DFT results

At the r2SCAN level, Np$_{3}$RbCs$_{4}$O$_{12}$ (Immm) shows a volume of 18.5 Å³/atom.
At the r2SCAN level, Y6In2CO (Fm-3m) shows a volume of 22.7 Å³/atom.
At the r2SCAN level, Bi4B6O15 (C2/c) shows a volume of 10.3 Å³/atom.
At the r2SCAN+rVV10 level, PuTlLiBr$_{6}$ (P-31c) shows a volume of 33.7 Å³/atom.
According to r2SCAN, Ag$_{2}$RhMg (P4/mmm) has a volume of 16.1 Å³/atom.
According to r2SCAN, Ga$_{2}$Pd$_{3}$Ba$_{2}$ (C2/m) has a volume of 24.0 Å³/atom.
According to r2SCAN, CsBC$_{3}$ClF$_{9}$ (P2$_{1}$3) has a volume of 15.2 Å³/atom.
At the r2SCAN level, Pb$_{3}$Pt$_{3}$Eu$_{2}$La (Amm2) shows a volume of 24.5 Å³/atom.
According to r2SCAN, AgCoY$_{4}$ (F-43m) has a volume of 24.7 Å³/atom.
According to r2SCAN, CuRh$_{2}$Cr (P4/mmm) has a volume of 13.1 Å³/atom.
According to r2SCAN+rVV10, UInCuTe$_{3}$ (Cmcm) has a volume of 30.0 Å³/atom.
According to r2SCAN, BaZn$_{2}$P$_{2}$O$_{8}$ (R-3) has a volume of 12.2 Å³/atom. In the lab, BaZn2P2O8 (P21/c) shows a volume of 14.78 Å³/atom (diffraction).
According to r2SCAN+rVV10, HgK$_{2}$CsCl$_{5}$ (Immm) has a volume of 31.4 Å³/atom.
According to r2SCAN+rVV10, MoNaCsS$_{4}$ (P2$_{1}$/m) has a volume of 28.3 Å³/atom.
At the r2SCAN level, SnNiSe (P2$_{1}$3) shows a volume of 18.6 Å³/atom.
At the r2SCAN+rVV10 level, KMg4Bi3 (P4/mmm) shows a volume of 31.5 Å³/atom.
At the r2SCAN level, yttrium pentaphosphate (C2/c) shows a volume of 12.9 Å³/atom. Experiment gives YP5O14 (Pnma) a volume of 12.38 Å³/atom (296 K, diffraction).
According to r2SCAN, NiTa$_{3}$C (Cmcm) has a volume of 14.0 Å³/atom.
According to r2SCAN, Nb6RhAl (Pm-3) has a volume of 17.2 Å³/atom.
According to r2SCAN+rVV10, AlPSe$_{2}$S$_{2}$ (P1) has a volume of 24.0 Å³/atom.
At the r2SCAN level, Ga$_{6}$Mn$_{6}$Zr (Imm2) shows a volume of 15.1 Å³/atom.
At the r2SCAN level, Au$_{3}$Cs$_{4}$ (I-43d) shows a volume of 45.1 Å³/atom.
At the r2SCAN+rVV10 level, Ba$_{2}$C$_{2}$At (C2/c) shows a volume of 30.9 Å³/atom.
At the r2SCAN+U+rVV10 level, VPbCaCl$_{6}$ (P-31c) shows a volume of 26.6 Å³/atom.